DFT results

Within MACE-MPA-0 (machine-learned potential), SrCuN [P63/mmc] is found to have a volume of 15.5 Å³/atom. Experiment gives SrCuN (Pnma) a volume of 17.92 Å³/atom (diffraction). SiGeO4 [No. 4] was studied in rSCAN, where its energy of formation equals -2.40 eV/atom. Within PET-MAD-S 1.6 (machine-learned potential), Al4In2N5P [No. 156] (+1% equibiaxial strain in (0001)) is found to have a volume of 13.6 Å³/atom. Within PET-OMAD-S (machine-learned potential), GaIn3N4 [No. 6] (+2% equibiaxial strain in (001)) is found to have a volume of 14.8 Å³/atom.